DFT results

MnCoLuSi2 in I-4m2 was studied in PBEsol, where its density equals 8.054 g cm⁻³, its mean NN distance equals 2.404 angstrom, its lattice parameter a equals 3.869 angstrom, its lattice parameter c equals 9.505 angstrom and its avg. NN distance at the Lu site (18 neighbors) equals 3.085 angstrom. Within PBE+D3(BJ), copper indium oxide in I4mm (pressure: 8 GPa) is found to have an electronic DOS in a window of about ±0.2 eV centered on the Fermi energy of 0.222 states/eV per atom and a Fermi velocity averaged over the Fermi surface of 5.342 10⁵ m/s. SrAl2HfO6 in R32 was studied in TPSS, where its calculated bandgap energy equals 3.79 eV. Mo3WZrHf in R3m (+1.5% isotropic strain within the (0001) plane) was studied in PBE, where its calculated bandgap energy equals 0.00 eV. Within PBE+D3(BJ), ordered HgS0.5Se0.5 in R3m is found to have a volume of 27.8 Å^3/atom. Within PBEsol, GeSi3C4 in P3m1 (+0.75% biaxial strain in the (0001) plane) is found to have a volume of 10.9 Å^3/atom. B4N3P in P-6m2 was studied in MACE-MPA-0+D3(BJ) (machine-learned potential), where its G_VRH equals 57.50 GPa, its Young's modulus (Voigt–Reuss–Hill average) equals 154.0 GPa, its single-crystal elastic constant C11 equals 675.6 GPa, its single-crystal elastic constant C12 equals 396.9 GPa, its single-crystal elastic constant C13 equals -10.53 GPa and its single-crystal elastic constant C33 equals 91.71 GPa. Within revPBE, Mo4TaTi in P2/m (+1.5% equibiaxial strain in (001), other strain components zero) is found to have a calculated bandgap energy of 0.00 eV. Ba2ZrHfO6 in P4/mmm (at 8 GPa) was studied in r²SCANh, where its calculated smallest direct gap equals 4.955 eV. Sn3ZnO4 in I4mm (uniaxial strain ε = -2% along [001]) was studied in PBE+U+D3(BJ)-ATM, where its reciprocal of the direction-averaged inverse hole effective mass equals 1.227 m₀, its strain energy Es equals 0.712 meV atom⁻¹ and its σ (uniaxial, tension positive) equals -0.694 GPa. Nb3AsP2 in Imm2 (uniaxial strain ε = +2% along [100]) was studied in BLYP, where its calculated bandgap energy equals 0.00 eV. Al4B4N4As3P in P-6m2 (+4.5% isotropic strain within the (0001) plane) was studied in PBE+D3(BJ) (remark: doubtful), where its minimum optical phonon frequency ω_min at the Γ point (imaginary modes negative) equals 43.89 cm⁻¹. Ba2InNbO6 in P4/mmm (+3% biaxial strain in the (001) plane) was studied in SevenNet-l3i5 (machine-learned potential), where its volume equals 15.6 Å^3/atom. Within HSE06@PBE, wurtzite GaN in P63mc (-1% uniaxial strain along [1-100]) is found to have a calculated bandgap energy of 2.92 eV. Experimentally, unstrained GaN (P63mc) has a band gap of 3.34 eV. Within SevenNet-0 (machine-learned potential), ScGeSbTe4 in Cmme is found to have a transverse sound velocity vt of the polycrystalline aggregate of 1.873 km/s and a Debye temperature (elastic) of 197.9 K. InBN2 in P3m1 was studied in r2SCAN, where its reciprocal of the direction-averaged inverse hole effective mass equals 0.421 m₀. niobium dioxide in I41/amd (-1.5% isotropic strain within the (001) plane) was studied in RPBE, where its electronic DOS in a window of about ±0.2 eV centered on the Fermi energy equals 0.240 states/eV per atom, its strain energy Es equals 10.84 meV atom⁻¹ and its mean in-plane stress σ∥ (positive = tensile) equals -10.35 GPa. zinc blende ZnS was studied in GW (G0W0@PBE), where its calculated bandgap energy equals 3.51 eV. As measured, it has a band gap of 3.84 eV (β, zincblende). HfTiO4 in Pc (-2.4% biaxial strain in the (001) plane, other dimensions held) was studied in HSE06, where its calculated smallest direct gap equals 4.834 eV. ordered WS0.5Se1.5 in C2/m (+3% equibiaxial strain in (100), other strain components zero) was studied in vdW-DF-cx, where its calculated smallest direct gap equals 1.289 eV. BN in P-6m2 was studied in non-SCC DFTB+LJ (tight binding), where its calculated bandgap energy equals 0.00 eV. In the lab, BN (phase not stated) shows a band gap of 5.8 eV (298 K). Cd2PbI6 in R3m was studied in r²SCAN+D3(BJ), where its reciprocal of the direction-averaged inverse hole effective mass equals 1.251 m₀. Within PBE+D3(BJ), WMoS4 in P-6m2 (-2% biaxial strain in the (0001) plane) is found to have a lattice parameter a of 3.088 angstrom, a lattice parameter c of 12.18 angstrom, a density of 6.736 g cm⁻³, a mean NN distance of 2.391 angstrom, a shortest Mo nearest-neighbour distance of 2.387 angstrom and a longest Mo–X distance (X = first-shell neighbor) of 2.387 angstrom. Within SevenNet-0+D3(BJ) (machine-learned potential), ordered GaTe0.5Se0.5 in R3m (+1% isotropic strain within the (0001) plane) is found to have a volume of 27.2 Å^3/atom.